* Li3Sr3Si2P2 (R3m): r2SCAN meta-GGA magnetic moment 0.0 μB/atom
* Pb3Mg4TiO12 (P1): r2SCAN+rVV10 atomic volume 11 Å^3/atom
* C in strained Al₁₆Ga₃₂N₄₈ (ε = −0.5%): HSE (32% exact exchange) excess energy over the unstrained binary constituents 15 meV per cation
* Cs₂Ag₂ZrTe₄ (C222): r2SCAN+rVV10 formation enthalpy -0.9 eV per atom
* PdPtCu (P3̄m1), (0001) facet: r2SCAN meta-GGA surface energy σ 1.4 J/m²
* tetragonal GeS₂ (I4̄2d), (101) facet: r2SCAN+rVV10 surface energy σ 0.7 J/m²
* ZnAl₂Rh₂O₇ (R3m), (101̄7) facet: r2SCAN meta-GGA (remark: may be polar) surface energy σ 1.9 J/m²
* Hf2CoCuGe2 (P3m1): r2SCAN meta-GGA magnetic moment 0.0 μB/atom
* B19 MoPt, (001) facet: GGA-PBE WF 5.1 eV
* SiC: 4H-SiC with 3 C removed, structure 090b35: r2SCAN meta-GGA energy relative to the starting structure -0.26 eV
* Ba2Ca(O2)3 (P21/c): r2SCAN+rVV10 magnetic moment 0.0 μB/atom
* orthorhombic YF₃: an estimate of Ce³⁺'s light (PBEsol ΔSCF and a learned potential's force constants, scaled to measurement) estimated Eem (Ce³⁺, 5d→4f) 3.99 eV
* Ru: the Ru(0001) surface with 1 F and 2 H added, structure 8b4a5c: r2SCAN meta-GGA energy relative to the starting structure -3.38 eV
* (Zn, Cd)-codoped CuI (10^15.1 and 10^15 cm⁻³, respectively) grown at 350 °C and an anion share of 1: HSE (33% exact exchange) with PBEsol spin-orbit shift acceptor energy level 0.150 eV
* 20 µm 4H-BAs drift layer doped at 3.7×10¹⁵ cm⁻³: PBE bands corrected to HSE06 with PBE electron-phonon scattering, in an energy-diffusion equation field strength for an electron impact ionisation rate of 10⁴ per cm 1.16 MV/cm
* TlPb₂O₂Br (P4mm): HSE06+D3 magnetic moment 0.0 μB/atom
* Eu₂BeSiF₂ (R3m): r2SCAN meta-GGA atomic volume 18 Å^3/atom
* BaCa2Au3 (Cmcm), (010) surface: GGA-PBE WF 2.2 eV
* Cs₃As₅O₉ (P31m): r2SCAN meta-GGA calculated energy gap 3.7 eV
* MgZn (Fd3̄m), ISPIN = 1: r2SCAN meta-GGA formation enthalpy 0.0 eV per atom [experimental value: MgZn (phase not stated): formation enthalpy -17.6 kJ/mol]
* AuAlI₄ (I4̄): HSE06 hybrid DFT calculated energy gap 3.4 eV
* MgPtGe (Pnma): r2SCAN meta-GGA atomic volume 17 Å^3/atom
* Tl₂GaAlTe₄ (I4̄2m): r2SCAN+rVV10 formation enthalpy -0.5 eV per atom
* YCuSe₂ (C2/m): HSE06 hybrid DFT calculated min. direct gap 2.04 eV
* 2H-C (4 µm thick, doping 1e16 cm⁻³): GGA-PBEsol ΔE vs. binaries 22.8 meV atom⁻¹
* ThPd2Al3 (P6/mmm): r2SCAN+rVV10 formation enthalpy -0.9 eV per atom
* ThOsGe₂ (Immm): r2SCAN meta-GGA atomic volume 20 Å^3/atom
* Heusler Rh₂MnPb: r2SCAN meta-GGA ρ 12.10 g cm⁻³, E_hull (compound itself excluded from the hull) 0 meV atom⁻¹, crystal binding energy relative to isolated atoms 4.52 eV per atom, N(EF) 0.32 per eV per atom
* zeta-Fe2N-type W₂C, (111) facet: r2SCAN meta-GGA surface energy σ 2.8 J/m²
* Al₃GaSb₄ (thickness 1.55 um, dopant conc. 1E+15 cm-3): band-to-band tunnelling in the simulated diode, from HSE06-matched PBE bands (remark: an upper limit) log10 tunneling leakage at breakdown -20 A/cm²
* Pt₃Si (Pm3̄m), (111) facet: GGA-PBE surface energy σ 1.1 J/m²
* Mg₄Rh₇P₆ (Im3̄m), (111) facet: learned potential, on a structure that it relaxed and DFT didn't carbon adsorption energy predicted by a machine-learning interatomic potential on a structure optimised by the potential rather than by DFT 2.81 eV